Computed values

When Ba₂CaFeMo₂O₉ (Pc, #7) is calculated with r²SCAN, the maximum local magnetic moment is 3.67 μ_B, the saturation magnetization is 0.00 T, the magnitude of the spin polarisation of the Fermi-level density of states is 0.00 % and the magnetic energy difference ΔE = E_other − EFM (lowest-energy other order) is -61 meV per magnetic atom.

When FeCo2Be3Si2 (P4/mmm) is calculated with r²SCAN, the maximum local magnetic moment is 0.51 μ_B, the saturation magnetization is 0.00 T, the magnitude of the spin polarisation of the Fermi-level density of states is 0.00 % and the magnetic energy difference ΔE = E_other − EFM (lowest-energy other order) is -4.6 meV per magnetic atom.

When Ge₂NiO₇Si (P1, #1) is calculated with r²SCAN+U (remark: the magnetic order is undecided), the maximum local magnetic moment is 1.71 μ_B, the saturation magnetization is 0.00 T and the magnetic energy difference ΔE = E_other − EFM (lowest-energy other order) is 0.0 meV per magnetic atom.

When B₂CoFe₅ (Pmmn, #59) is calculated with r²SCAN, the maximum local magnetic moment is 2.95 μ_B, the saturation magnetization is 2.07 T, the magnitude of the spin polarisation of the Fermi-level density of states is 30 % and the magnetic energy difference ΔE = E_other − EFM (lowest-energy other order) is 9 meV per magnetic atom.

We ran r²SCAN on rock-salt MnSe and found that its maximum local magnetic moment is 4.37 μ_B, its saturation magnetization is 0.00 T and its magnetic energy difference ΔE = E_other − EFM (lowest-energy other order) is -94 meV per magnetic atom.

We ran r²SCAN on Bi₄O₁₂Rb₃ (Im3̄m, #229) (remark: the magnetic order is undecided) and found that its maximum local magnetic moment is 0.13 μ_B, its saturation magnetization is 0.06 T, its magnitude of the spin polarisation of the Fermi-level density of states is 84 % and its magnetic energy difference ΔE = E_other − EFM (lowest-energy other order) is 4 meV per magnetic atom.

We ran r²SCAN on LiMn₂Te₃ (Imm2, #44) and found that its maximum local magnetic moment is 4.27 μ_B, its saturation magnetization is 0.56 T, its magnitude of the spin polarisation of the Fermi-level density of states is 100 % and its magnetic energy difference ΔE = E_other − EFM (lowest-energy other order) is 35 meV per magnetic atom.

When BeCrLuO₄ (Pnma, #62) is calculated with r²SCAN, the maximum local magnetic moment is 2.43 μ_B, the saturation magnetization is 0.00 T and the magnetic energy difference ΔE = E_other − EFM (lowest-energy other order) is -25 meV per magnetic atom.

We ran r²SCAN on CoGa (R3̄, #148) (remark: the magnetic order is undecided) and found that its maximum local magnetic moment is 2.10 μ_B, its saturation magnetization is 0.18 T, its magnitude of the spin polarisation of the Fermi-level density of states is 25 % and its magnetic energy difference ΔE = E_other − EFM (lowest-energy other order) is -1 meV per magnetic atom.

When ReMnB4 (Pmmn) is calculated with r²SCAN, the maximum local magnetic moment is 1.27 μ_B, the saturation magnetization is 0.00 T, the magnitude of the spin polarisation of the Fermi-level density of states is 0.00 % and the magnetic energy difference ΔE = E_other − EFM (lowest-energy other order) is -45 meV per magnetic atom.

When AlCuTe₂Zr₅ (Cmc2₁, #36) is calculated with r²SCAN+rVV10 (remark: the magnetic order is undecided), the maximum local magnetic moment is 0.13 μ_B, the saturation magnetization is 0.04 T, the magnitude of the spin polarisation of the Fermi-level density of states is 13 % and the magnetic energy difference ΔE = E_other − EFM (lowest-energy other order) is 1 meV per magnetic atom.

When AlB2-type B₂Cr is calculated with r²SCAN, the maximum local magnetic moment is 1.91 μ_B, the saturation magnetization is 0.00 T, the magnitude of the spin polarisation of the Fermi-level density of states is 0.00 % and the magnetic energy difference ΔE = E_other − EFM (lowest-energy other order) is -28 meV per magnetic atom. Experiment gives it an ordered moment of 0.5 μB (hexagonal C32 (AlB2-type), single crystal, for Cr, neutron scattering).

When CdMn₄S₈Zn₃ (Cmm2, #35) is calculated with r²SCAN, the maximum local magnetic moment is 4.14 μ_B, the saturation magnetization is 0.00 T and the magnetic energy difference ΔE = E_other − EFM (lowest-energy other order) is -153 meV per magnetic atom.

When Cu₅MgO₈ (I4̄m2, #119) is calculated with r²SCAN+U, the maximum local magnetic moment is 0.99 μ_B and the saturation magnetization is 0.00 T.

We ran r²SCAN on Fe₂Ni (I4/mmm, #139) and found that its maximum local magnetic moment is 2.95 μ_B, its saturation magnetization is 2.21 T, its magnitude of the spin polarisation of the Fermi-level density of states is 75 % and its magnetic energy difference ΔE = E_other − EFM (lowest-energy other order) is 55 meV per magnetic atom.

We ran r²SCAN on Ti5Pt5AlGe2Si2 (I-4m2) (remark: the magnetic order is undecided) and found that its maximum local magnetic moment is 0.13 μ_B, its saturation magnetization is 0.03 T, its magnitude of the spin polarisation of the Fermi-level density of states is 4 % and its magnetic energy difference ΔE = E_other − EFM (lowest-energy other order) is 1 meV per magnetic atom.

We ran r²SCAN on MnNiSn (F-43m) and found that its maximum local magnetic moment is 3.83 μ_B, its saturation magnetization is 0.85 T, its magnitude of the spin polarisation of the Fermi-level density of states is 17 % and its magnetic energy difference ΔE = E_other − EFM (lowest-energy other order) is 86 meV per magnetic atom.

When MoSi2-type Al₂Fe is calculated with r²SCAN, the maximum local magnetic moment is 0.91 μ_B, the saturation magnetization is 0.00 T, the magnitude of the spin polarisation of the Fermi-level density of states is 0.00 % and the magnetic energy difference ΔE = E_other − EFM (lowest-energy other order) is -18 meV per magnetic atom.

When CaVO3 (Pnma) is calculated with r²SCAN+U (remark: the magnetic order is undecided), the maximum local magnetic moment is 0.72 μ_B, the saturation magnetization is 0.17 T and the magnetic energy difference ΔE = E_other − EFM (lowest-energy other order) is 0.0 meV per magnetic atom.

We ran r²SCAN on CsS₂V (I4̄2d, #122) and found that its maximum local magnetic moment is 1.71 μ_B, its saturation magnetization is 0.20 T, its magnitude of the spin polarisation of the Fermi-level density of states is 100 % and its magnetic energy difference ΔE = E_other − EFM (lowest-energy other order) is 31 meV per magnetic atom.

We ran r²SCAN+U on B₂F₁₀Fe₅N₂ (P2₁, #4) and found that its maximum local magnetic moment is 3.44 μ_B, its saturation magnetization is 0.00 T and its magnetic energy difference ΔE = E_other − EFM (lowest-energy other order) is -18 meV per magnetic atom.

We ran r²SCAN on Fe₃Pd (Fm3̄m, #225) and found that its maximum local magnetic moment is 3.17 μ_B, its saturation magnetization is 2.08 T, its magnitude of the spin polarisation of the Fermi-level density of states is 57 % and its magnetic energy difference ΔE = E_other − EFM (lowest-energy other order) is 172 meV per magnetic atom.

When CrMnSi₄ (P4/mmm, #123) is calculated with r²SCAN, the maximum local magnetic moment is 1.22 μ_B, the saturation magnetization is 0.16 T, the magnitude of the spin polarisation of the Fermi-level density of states is 69 % and the magnetic energy difference ΔE = E_other − EFM (lowest-energy other order) is 7 meV per magnetic atom.

When InMnO₆Rb₆ (P1̄, #2) is calculated with r²SCAN+U, the maximum local magnetic moment is 3.14 μ_B, the saturation magnetization is 0.00 T and the magnetic energy difference ΔE = E_other − EFM (lowest-energy other order) is -32 meV per magnetic atom.